Benchmark for RbCu2VS4 (Ama2)

Band gap: expt.: 1.45 eV (optical measurement) | calculated: TASK, on the r²SCAN structure 1.42 eV; BEEF-vdW 1.11 eV; DFT-PBEsol 1.11 eV; DFT-PBE 1.11 eV; DFT (r2SCAN) 1.28 eV; HISS, on the r²SCAN structure 2.49 eV; G₀W₀@r²SCAN, plus r²SCAN's shift by spin-orbit coupling, on the r²SCAN structure 2.01 eV; optB88-vdW 1.08 eV; optB86b-vdW 1.09 eV; HSEsol 2.16 eV; PBEsol with ACBN0's U's, on the r²SCAN structure 1.24 eV; GW (G₀W₀@r²SCAN) 2.02 eV; PBE0 2.92 eV; DFT (LDA) 1.08 eV
Volume: expt.: 22.71 Å³/atom (293 K, diffraction) | calculated: hybrid DFT (HSE06) 23.82 Å³/atom; rev-vdW-DF2 22.35 Å³/atom; vdW-DF-cx 22.05 Å³/atom; DFT-PBE 23.93 Å³/atom; r²SCAN0 23.13 Å³/atom; revPBE 25.58 Å³/atom; DFT (r2SCAN) 22.95 Å³/atom; DFT (LDA) 20.7 Å³/atom; DFT-PBEsol 22.05 Å³/atom; PBE0 23.76 Å³/atom; r²SCAN+rVV10 22.14 Å³/atom; r²SCAN+D3 22.04 Å³/atom; r²SCAN+D4 22.39 Å³/atom; optB86b-vdW 22.27 Å³/atom